Calculated properties

GGA-PBEsol predicts that a 2D slab of ReMo2NbS8 has a lattice constant a of 3.155 Å, a lattice constant b of 10.92 Å, a mean distance to the nearest neighbour of 2.389 Å, a height between the outermost atoms of 3.190 Å, a shortest distance from Mo to its first shell of neighbours of 2.382 Å and a longest distance from Mo to its first shell of neighbours of 2.403 Å.

GGA-PBEsol predicts that LaNiBN (space group P4/nmm) (+1.6% biaxial strain in the (110) plane) has a lattice constant a of 3.714 Å, a lattice constant c of 7.487 Å, a density of 7.154 g/cm³, a mean distance to the nearest neighbour of 1.897 Å, a shortest distance from Ni to its first shell of neighbours of 2.142 Å and a longest distance from Ni to its first shell of neighbours of 2.142 Å. Measurements on unstrained LaNiBN (P4/nmm) find a = 3.72, c = 7.59 Å.